Calculated properties

formula & symmetry & method & average volume per atom [Å³ per atom] & experiment \\
\hline
C3Si5 & P3m1 & DFT (PBE) & 12 & - \\
NaCl-type AsSc & - & PET-MAD-S 1.6 (machine-learned potential) & 21 & volume 20.39 Å³/atom (diffraction) \\